## intermetallic FeCo3Zn4 (P4/mmm)
r²SCAN results
lattice constant a: 2.615 Å
lattice parameter c: 14.34 Å
crystal density: 8.366 g/cc
mean nearest-neighbor separation: 2.567 Å
minimum first-shell distance around Zn: 2.556 Å
longest Zn–X distance (X = first-shell neighbor): 2.619 Å

## MgCdZn5O7 (magnesium cadmium zinc oxide) (R3m)
r²SCAN results
lattice constant a: 3.262 Å
lattice parameter c: 56.71 Å
crystal density: 5.489 g/cc
mean nearest-neighbor separation: 1.979 Å
minimum first-shell distance around Cd: 2.154 Å
longest Cd–X distance (X = first-shell neighbor): 2.207 Å

## Sc5Ru4In (P4/mmm)
r²SCAN results
lattice constant a: 3.232 Å
lattice parameter c: 16.79 Å
crystal density: 7.043 g/cc
mean nearest-neighbor separation: 2.775 Å

## intermetallic GdAu4In6 (Fddd)
PBE+U results
lattice constant a: 8.839 Å
b lattice parameter: 9.538 Å
lattice parameter c: 25.04 Å

## HfNb2MoC4 (C2/m), +1.5% uniaxial strain along [001]
r²SCAN results
lattice constant a: 10.46 Å
b lattice parameter: 3.156 Å
lattice parameter c: 5.595 Å
crystal density: 9.286 g/cc
mean nearest-neighbor separation: 2.214 Å
minimum first-shell distance around Nb: 2.197 Å

## In7PAs4Sb2 (R3m)
r²SCAN results
lattice constant a: 4.390 Å
lattice parameter c: 75.39 Å
crystal density: 5.455 g/cc
mean nearest-neighbor separation: 2.661 Å

## Ti2Sb2TeSe (Imm2), P = 0.5 GPa
r²SCAN results
lattice constant a: 3.693 Å
b lattice parameter: 5.647 Å
lattice parameter c: 12.78 Å
crystal density: 6.805 g/cc
mean nearest-neighbor separation: 2.732 Å
minimum first-shell distance around Te: 2.766 Å

## AuCl3 (P21/c), at 4 GPa
r2SCAN+D3(BJ) results
lattice constant a: 6.011 Å
b lattice parameter: 10.42 Å
lattice parameter c: 5.888 Å
crystal density: 5.756 g/cc
mean nearest-neighbor separation: 2.278 Å
minimum first-shell distance around Au: 2.258 Å
expt.: AuCl3 (P21/c): a = 6.57, b = 11.04, c = 6.44 Å (X-ray cell quoted from Acta Cryst. 11, on the paper's own axes); AuCl3 (P21/c) at ambient pressure: density = 4.7 g/cm³

## intermetallic Ta2MnPd9 (I4/mmm)
r²SCAN results
remark: not the ground state
lattice constant a: 5.547 Å
lattice parameter c: 23.54 Å
crystal density: 12.61 g/cc
mean nearest-neighbor separation: 2.751 Å
minimum first-shell distance around Pd: 2.739 Å
longest Pd–X distance (X = first-shell neighbor): 2.827 Å

## rhombohedral KO3I (R3m)
r²SCAN results
lattice constant a: 6.233 Å
crystal density: 4.031 g/cc
expt.: KO3I (P1): density = 3.9 g/cm³ (293 to 298 K)

## intermetallic Ni2AgSn (Ama2), P = 4 GPa
r²SCAN results
lattice constant a: 4.376 Å
b lattice parameter: 9.631 Å
lattice parameter c: 5.373 Å
crystal density: 10.09 g/cc
mean nearest-neighbor separation: 2.581 Å
minimum first-shell distance around Sn: 2.576 Å

## PdRhLaSbAs (P4/nmm), biaxial ε∥ = -1.5%, (001) plane
r²SCAN results
lattice constant a: 4.454 Å
lattice parameter c: 10.28 Å
crystal density: 8.873 g/cc
mean nearest-neighbor separation: 2.696 Å
minimum first-shell distance around As: 2.455 Å
longest As–X distance (X = first-shell neighbor): 2.455 Å

## FeS2I (C2/m), biaxial ε∥ = +4.5%, (001) plane
PBEsol results
lattice constant a: 6.284 Å
b lattice parameter: 3.633 Å
lattice parameter c: 7.536 Å
crystal density: 4.959 g/cc
mean nearest-neighbor separation: 2.395 Å
minimum first-shell distance around Fe: 2.313 Å

## CdClI (P2_1/m), +1.2% strain applied along the [001] axis
HSE06+D3 results
lattice constant a: 6.855 Å
b lattice parameter: 4.098 Å
lattice parameter c: 7.038 Å
crystal density: 4.644 g/cc
mean nearest-neighbor separation: 2.759 Å
minimum first-shell distance around Cd: 2.667 Å

## ZnCu2GeSTe3 (Amm2)
r²SCAN results
lattice constant a: 8.362 Å
b lattice parameter: 8.262 Å
lattice parameter c: 11.56 Å
crystal density: 5.656 g/cc
mean nearest-neighbor separation: 2.406 Å
minimum first-shell distance around S: 2.257 Å

## MoCoNi2Si5 (molybdenum cobalt nickel silicide) (Imm2)
r²SCAN results
lattice constant a: 3.789 Å
b lattice parameter: 3.791 Å
lattice parameter c: 16.67 Å
crystal density: 5.723 g/cc
mean nearest-neighbor separation: 2.314 Å
minimum first-shell distance around Co: 2.294 Å

## Ag2RuO2F4 (C2/m), biaxial ε∥ = -3%, (010) plane
r²SCAN results
lattice constant a: 9.543 Å
b lattice parameter: 5.902 Å
lattice parameter c: 5.274 Å
crystal density: 5.540 g/cc
mean nearest-neighbor separation: 1.925 Å
minimum first-shell distance around F: 1.979 Å

## ZrTiPd2Si4 (zirconium titanium palladium silicide) (Pm), biaxial ε∥ = -1.5%, (001) plane
r²SCAN results
lattice constant a: 4.774 Å
b lattice parameter: 3.651 Å
lattice parameter c: 7.163 Å
crystal density: 6.175 g/cc
mean nearest-neighbor separation: 2.451 Å
minimum first-shell distance around Ti: 2.483 Å

## 3R-NbS2 (R3m)
r2SCAN+D3(BJ) results
lattice constant a: 3.329 Å
lattice parameter c: 18.14 Å
crystal density: 4.492 g/cc
mean nearest-neighbor separation: 2.470 Å
minimum first-shell distance around Nb: 2.468 Å
longest Nb–X distance (X = first-shell neighbor): 2.472 Å
expt.: a = 3.33, c = 17.891 Å (rhombohedral), density = 4.54 g/cm³

## AsSe2 (C2/m), at 8 GPa
r2SCAN+D3(BJ) results
lattice constant a: 13.82 Å
b lattice parameter: 3.583 Å
lattice parameter c: 5.475 Å
crystal density: 6.484 g/cc
mean nearest-neighbor separation: 2.450 Å
minimum first-shell distance around Se: 2.387 Å

## RbLi3S2 (rubidium lithium sulfide) (C2/m), biaxial ε∥ = +1.5%, (100) plane
HSE06 results
lattice constant a: 15.93 Å
b lattice parameter: 4.208 Å
lattice parameter c: 8.382 Å
crystal density: 2.238 g/cc
mean nearest-neighbor separation: 2.519 Å
minimum first-shell distance around Li: 2.292 Å

## Cd2GeTe4 (I-42m)
r²SCAN results
lattice constant a: 6.556 Å
lattice parameter c: 11.57 Å
crystal density: 5.393 g/cc
mean nearest-neighbor separation: 2.672 Å

## pentaniobium trisilicide (I4/mcm), biaxial ε∥ = -2.4%, (110) plane
r²SCAN results
lattice constant a: 6.561 Å
lattice parameter c: 11.60 Å
crystal density: 7.306 g/cc
mean nearest-neighbor separation: 2.537 Å
minimum first-shell distance around Nb: 2.545 Å
longest Nb–X distance (X = first-shell neighbor): 3.199 Å
expt.: unstrained Nb5Si3 (I4/mcm): density = 7.16 g/cm³; unstrained Nb5Si3 (α, tetragonal, Cr5B3 type, I4/mcm): a = 6.57, c = 11.884 Å

## Cd3Mg2S3Se2 (Imm2), -0.5% strain applied along the [001] axis
HSE06 results
lattice constant a: 4.189 Å
b lattice parameter: 4.196 Å
lattice parameter c: 29.17 Å
crystal density: 4.146 g/cc
mean nearest-neighbor separation: 2.529 Å
minimum first-shell distance around Cd: 2.554 Å

## intermetallic Cr8Co (I4/mmm), biaxial ε∥ = +3%, (001) plane
r²SCAN results
remark: doubtful
lattice constant a: 8.721 Å
lattice parameter c: 2.785 Å
crystal density: 7.446 g/cc
mean nearest-neighbor separation: 2.474 Å
minimum first-shell distance around Cr: 2.473 Å
longest Cr–X distance (X = first-shell neighbor): 2.502 Å

## anti-CdI2-type CTa2, P = 2.5 GPa
r²SCAN results
lattice constant a: 3.104 Å
lattice parameter c: 4.933 Å
crystal density: 15.09 g/cc
mean nearest-neighbor separation: 2.186 Å
minimum first-shell distance around Ta: 2.186 Å
longest Ta–X distance (X = first-shell neighbor): 2.186 Å
expt.: CTa2 (P-3m1) at ambient pressure: density = 15.1 g/cm³ (298 K); CTa2 (α, hexagonal, P-3m1) at ambient pressure: a = 3.091 Å

## C6H4F4Br2P2 (P-1), P = 1.5 GPa
HSE06+D3 results
lattice constant a: 5.782 Å
b lattice parameter: 6.301 Å
lattice parameter c: 8.275 Å
crystal density: 2.424 g/cc
mean nearest-neighbor separation: 1.334 Å
minimum first-shell distance around C: 1.084 Å

## Cu6SiGe (Pmm2), -1% strain applied along the [100] axis
r²SCAN results
lattice constant a: 4.085 Å
b lattice parameter: 5.225 Å
lattice parameter c: 4.495 Å
crystal density: 8.344 g/cc
mean nearest-neighbor separation: 2.522 Å
minimum first-shell distance around Si: 2.505 Å

## intermetallic Li2ThBi2 (P-3m1)
HSE06 results
lattice constant a: 4.631 Å
lattice parameter c: 7.587 Å
crystal density: 7.824 g/cc
mean nearest-neighbor separation: 2.931 Å
minimum first-shell distance around Li: 2.853 Å
longest Li–X distance (X = first-shell neighbor): 3.295 Å

## AsPO4 (I4_1/a), P = 6 GPa
r²SCAN results
lattice constant a: 4.624 Å
crystal density: 4.855 g/cc
mean nearest-neighbor separation: 1.653 Å
mean bond length between the As site and its 4 nearest neighbours: 2.185 Å

## FePd8 (I4/mmm), spins alternating (001) planes
r²SCAN results
lattice constant a: 8.281 Å
lattice parameter c: 3.864 Å
crystal density: 11.37 g/cc
mean nearest-neighbor separation: 2.715 Å

## HfTiFe4 (P-3m1)
r²SCAN results
remark: doubtful
lattice constant a: 4.920 Å
lattice parameter c: 7.973 Å
crystal density: 8.935 g/cc
mean nearest-neighbor separation: 2.567 Å